Simulation summary

Zn<sub>2</sub>Sr (space group Cmmm) | DFT-HSE06 (remark: doubtful: the cell's symmetry or starting geometry may have kept it from a lower structure) | V/N: 26.1 Å^3/atom [experiment: Zn2Sr (Imma): volume = 24.28 Å³/atom (diffraction)]
K4H2ClBr (space group P2/m), +3% biaxial strain in the (001) plane | r²SCAN+D4 | V/N: 29.1 Å^3/atom
B8 BaO | evGW0@PBEsol | calculated E<sub>gap</sub>: 3.83 eV [experiment: BaO (cubic, Fm-3m): band gap = 3.8 eV (300 K)]
AuAg<sub>2</sub> (space group I4/mmm) | DFT-r2SCAN | electronic density of states near the Fermi level (within about 0.2 eV): 0.271 states/eV per atom | average Fermi velocity: 12.14 10⁵ m/s
Rb4AuICl2 (space group P2/m) | DFT-PBEsol | enthalpy of formation: -1.41 eV atom⁻¹
Al<sub>3</sub>RuNb<sub>2</sub> (space group R-3m) | PET-OMAD-S (machine-learned potential) | V/N: 15.2 Å^3/atom
MgSnHg2S4 (space group I-42m) | DFT-HSE06 | V/N: 26.8 Å^3/atom
MoNb<sub>4</sub> (space group I4/m), -1% biaxial strain in the (001) plane | DFT-r2SCAN | lattice constant a: 7.272 Å | c-axis lattice parameter: 3.277 Å | density: 8.960 g cm⁻³ | average nearest-neighbor distance: 2.782 Å | shortest Nb–X distance (X in the first shell): 2.782 Å | distance from niobium to the furthest atom in its first coordination sphere: 3.307 Å
Cd3Pt4Li (space group I4/mmm) | PET-OMAD-S (machine-learned potential) | polycrystalline shear modulus in the Voigt-Reuss-Hill approximation: 48.03 GPa | E<sub>VRH</sub>: 129.8 GPa | elastic modulus C<sub>11</sub>: 194.3 GPa | elastic modulus C<sub>12</sub>: 109.0 GPa | elastic modulus C<sub>13</sub>: 131.4 GPa | elastic modulus C<sub>33</sub>: 178.2 GPa
Na<sub>2</sub>TeO<sub>4</sub> (space group I4/mmm) | DFT-HSE06 | V/N: 12.9 Å^3/atom [experiment: Na2TeO4 (Pbcn): volume = 13.22 Å³/atom (diffraction)]
Ni2AgZn (space group Fm-3m), at 16 GPa | DFT-HSE06 (remark: without LO-TO splitting) | highest Γ-point phonon frequency: 272 1/cm
2H delafossite AlAuO<sub>2</sub> | DFT (LDA) | V/N: 10.8 Å^3/atom